Calculated properties

Bi<sub>2</sub>O<sub>3</sub> [Pnma, #62] by r2SCAN+rVV10 => bulk modulus 31 GPa; vs observed: Bi2O3 (alpha, monoclinic, P21/c): bulk modulus = 85.4 GPa (powder, 300 K, high-pressure synchrotron XRD)
Sr<sub>2</sub>PbSbO<sub>6</sub> [P2<sub>1</sub>/c, #14] by r2SCAN+rVV10 => ρ 6.93 g/cm³, energy relative to competing phases 37 meV/atom, atomisation energy per atom 4.92 eV per atom, D(E<sub>F</sub>) 0.19 per eV per atom
Ba3MgAu3 [C2/m], (10-1) surface by r²SCAN => work function Φ 2.59 eV
NaBaTaNbO<sub>5</sub>N [P4mm, #99] by at 0 K, r2SCAN+rVV10 => largest clamped electro-optic coefficient 61.44 pm/V, clamped (n³r)_max 723.5 pm/V, max. n³r^S/ε (ε parallel to the field) 11.88 pm/V
KAsP<sub>2</sub>O<sub>7</sub> [P-1, #2] by HSE06, on the structure from r2SCAN, of the electrons alone, at long wavelengths => birefringence at the HSE06 level 0.165, refractive index from the HSE06 hybrid functional 1.557
Sc<sub>3</sub>MgN [Pm-3m, #221] by r²SCAN => net magnetization 0.00 μB per atom
Na<sub>3</sub>Au<sub>5</sub>S<sub>4</sub> (10-11) [R-3m, #166] by r²SCAN => surface formation energy 0.28 J m-2
Ta9Co8CuGa2Ge7 [I-4m2], (001) surface, no spin by r²SCAN (remark: may be polar) => surface formation energy 2.29 J m-2